First-principles data

Nb, -0.75% uniaxial strain along [001]
functional: vdW-DF2
atomic volume: 19.2 Å3/atom
experiment: unstrained Nb (Im-3m): volume = 17.98 Å³/atom (diffraction)

GaTeCl (P21/m)
functional: optPBE-vdW
atomic volume: 31.6 Å3/atom
experiment: GaTeCl (Pnnm): volume = 28.80 Å³/atom (diffraction)

Al2LaBaO6 (Fm-3m)
functional: OFR2
atomic volume: 11.2 Å3/atom

TiCuNi2 (I4/mmm)
functional: rev-vdW-DF2
atomic volume: 11.9 Å3/atom

MgCaScIn (F-43m)
functional: AM05
atomic volume: 24.7 Å3/atom

ZnGa2O4 (Imma)
functional: MACE-MPA-0 (machine-learned potential)
atomic volume: 10.7 Å3/atom

Bi2AuNi (P-3m1)
functional: DFT-HSE06
atomic volume: 22.3 Å3/atom

NiTa (P4/mmm)
functional: optB88-vdW
atomic volume: 14.3 Å3/atom

SnCd2GeP4 (I-4)
functional: mBEEF
atomic volume: 24.0 Å3/atom

YRhPO (P4/nmm)
functional: rSCAN
atomic volume: 15.5 Å3/atom

Sc2TeS (R3m), +1% biaxial strain in the (11-20) plane
functional: DFT-HSE06
atomic volume: 21.1 Å3/atom

SnGe4 (Imma), +2.4% biaxial strain in the (100) plane
functional: GFN1-xTB (tight binding)
atomic volume: 26.3 Å3/atom

VNO5 (P4/nmm)
functional: rVV10
atomic volume: 10.4 Å3/atom

KNaAl2Si2 (P4mm)
functional: DFT-r2SCAN
atomic volume: 23.3 Å3/atom

Sc6AlN7 (Immm), +0.8% biaxial strain in the (001) plane
functional: HSE12s
atomic volume: 11.0 Å3/atom

Al3PtTa2 (P3m1)
functional: DFT-HSE06
atomic volume: 16.5 Å3/atom

Rh3Ca2P (R-3m)
functional: r2SCAN+D3(BJ)
atomic volume: 16.4 Å3/atom

ZnGeN2 (R-3m)
functional: DFT-HSE06
atomic volume: 9.5 Å3/atom
experiment: ZnGeN2 (Pna21): volume = 11.40 Å³/atom (diffraction)

Sc2GeS (R-3m)
functional: rev-vdW-DF2
atomic volume: 19.1 Å3/atom

AuBiF6 (Fm-3m)
functional: SOGGA
atomic volume: 20.0 Å3/atom

InNaAs2O7 (C2)
functional: mBEEF
atomic volume: 13.5 Å3/atom
experiment: InNaAs2O7 (C2/c): volume = 13.10 Å³/atom (293 K, diffraction)

NbMoSi2 (Imm2)
functional: r2SCAN+SOC
atomic volume: 16.0 Å3/atom

AgPd6Pt (Fm-3m)
functional: EAM (force field)
atomic volume: 14.9 Å3/atom

D022 Al3V, -0.8% uniaxial strain along [100]
functional: MACE-MPA-0 (machine-learned potential)
atomic volume: 14.2 Å3/atom

AuPS2 (Cm), +1.6% uniaxial strain along [001]
functional: PBEsol+D3(BJ)
atomic volume: 20.0 Å3/atom

FeCaSrBaS6 (F-43m)
functional: DFT-PBEsol
atomic volume: 22.4 Å3/atom

Ta2Nb2CN (P3m1)
functional: AM05
atomic volume: 13.5 Å3/atom

TaVGe (P4/nmm)
functional: DFT-PBEsol
atomic volume: 14.9 Å3/atom

In2Ag2SeSTe2 (C2)
functional: DFT-r2SCAN
atomic volume: 29.9 Å3/atom

L12 Ni3Cr
functional: MS-PBEl
atomic volume: 10.9 Å3/atom

AuRb5I4 (I4/mmm)
functional: r2SCAN+D3(BJ)
atomic volume: 47.7 Å3/atom

HfLa2N (Immm)
functional: r2SCAN+D3(BJ)
atomic volume: 25.4 Å3/atom